First-principles data

rhombohedral TaNb2WS8 [R3m, No. 160]; r2SCAN+D3(BJ); DOS near E_F (about ±0.4 eV): 0.507 states/eV per atom
cubic Sr2TiTaO6 [Fm-3m, No. 225], neutral Ti_Ta center, 40-atom supercell; r2SCAN+SOC; DOS near E_F (about ±0.4 eV): 0.197 states/eV per atom
monoclinic CdZnGeO4 [Cm, No. 8], N_O center (site 4 of 8), dopant: N, 12.5%; DFT-r2SCAN; a: 16.96 Å; cell parameter along the b axis: 3.218 Å; c-axis lattice parameter: 6.114 Å; mean dopant–neighbour distance over the 4 closest atoms: 2.025 Å; ΔV_atom/V_atom: 0.592 %
orthorhombic In4GaP3As2(100) [Imm2, No. 44], t_film = 8.3 Å; DFT-r2SCAN; mean NN distance: 2.481 Å; slab thickness between the outermost nuclei: 7.092 Å; minimum nearest-neighbour distance: 2.324 Å
tetragonal Ti2VPd9 [P4/mmm, No. 123], neutral v_Pd center (site 4 of 4), 48 atoms per supercell, pure elements as reference; PET-OMat-S (machine-learned potential); defect formation energy: 2.11 eV
monoclinic Pt2Pd2Ni5 [C2/m, No. 12]; N12; net spin moment: 0.50 μB per atom
orthorhombic NaLi3Po4Se4S4 [C222, No. 21]; PET-MAD-S 1.6 (machine-learned potential); ΔH_f: -0.58 eV atom⁻¹
orthorhombic Zr5TiZn6 [Cmmm, No. 65], neutral V_Zn center (next to 1 Ti, 6 Zn and 7 Zr), 36 atoms per supercell, pure elements as reference; DFT-r2SCAN; defect formation energy: 1.92 eV
Nb3WMo2 [Cmmm]; HSEsol; DOS near E_F (about ±0.2 eV): 0.549 states/eV per atom
rhombohedral magnesium telluride (MgTe) [R3m, No. 160], P_Te center (site 3 of 3), 1 of 12 replaced; DFT-HSE06 (remark: doubtful: a hybrid seldom loses a moment, so this one has probably kept a false state from its start); computed widest band gap in the vicinity of the Fermi level: 3.135 eV; computed gap between the highest occupied and lowest unoccupied levels: 0.000 eV; cell spin magnetic moment: 0.000 μB; maximum atom-resolved spin moment: 0.000 μB; vs experimental value: undoped MgTe (phase not stated): band gap 3.49 eV
CaAuBi [Cmc21], neutral Au vacancy, 24-atom cell; optB88-vdW (remark: doubtful: the average over energy may be far from the value at the Fermi level itself, and can even change the other way); DOS near E_F (about ±0.4 eV): 0.168 states/eV per atom
Zr4CuC2N [R-3m], (11-20) surface, 8.2 Å film; SOGGA; computed bandgap: 0.00 eV
monoclinic Sc5Co(100) [C2/m, No. 12], t_film = 20.3 Å; r2SCAN+rVV10; work function Φ: 3.25 eV
TiGeN2O [Cc], (010) surface, 12.0 Å film; AM05; ionisation energy: 5.00 eV
rhombohedral CoAlF6 [R-3, No. 148]; DFT-PBEsol; net spin moment: 0.50 μB per atom
monoclinic TaTi2Sn2Se10 [C2/m, No. 12], freestanding sheet, number of layers: 1; r2SCAN+D3(BJ); mean NN distance: 2.595 Å; thickness t measured between outermost atomic centres: 3.098 Å; a: 6.349 Å; cell parameter along the b axis: 18.67 Å
hexagonal RuPb8 [P-62m, No. 189]; DFT-PBEsol; stiffness matrix element C33: 65.97 GPa; stiffness matrix element C44: 16.34 GPa; maximum phonon frequency at Γ (simulation cell): 142.1 1/cm; Hill-averaged Poisson ratio: 0.393; polycrystalline longitudinal sound velocity: 2.337 km/s; polycrystalline shear wave velocity: 0.982 km/s
orthorhombic GaSF [Pnnm, No. 58], freestanding sheet, 3L; rVV10; cleavage energy E_cl: 0.46 J m⁻²
tetragonal Ba2IrO4 [P4/mmm, No. 123]; r2SCAN+rVV10 (remark: not the ground state); maximum atom-resolved spin moment: 1.347 μB; vs experimental value: Ba2IrO4 (I4/mmm): ordered moment 0.34 μB (for Ir, muon spin rotation)
tetragonal SrHfO3 [I4/mcm], Mg substituting for Sr, 1 in 6; DFT-r2SCAN; a: 5.693 Å; c-axis lattice parameter: 8.258 Å; ΔV_atom/V_atom: -2.153 %
tetragonal magnesium orthotitanate (Mg2TiO4) [P4122, No. 91]; DFT-HSE06; computed widest band gap in the vicinity of the Fermi level: 5.289 eV; computed gap between the highest occupied and lowest unoccupied levels: 5.289 eV
CsCl-type BeTi, neutral V_Be center, supercell of 64 atoms, under beryllium-rich conditions; BEEF-vdW; defect formation energy: 1.67 eV
hcp ruthenium(10-11) [P63/mmc, No. 194], t_film = 8.2 Å; DFT-HSE06 (remark: doubtful: it includes the strain energy of another functional's geometry); γ_surf: 3.35 J m⁻²
monoclinic CaPtGe [P21/c, No. 14], Al_Ge center, dopant: Al, 12.5%; DFT-r2SCAN; a: 6.056 Å; cell parameter along the b axis: 5.913 Å; c-axis lattice parameter: 7.878 Å; mean dopant–neighbour distance over the 3 closest atoms: 2.444 Å; ΔV_atom/V_atom: 0.135 %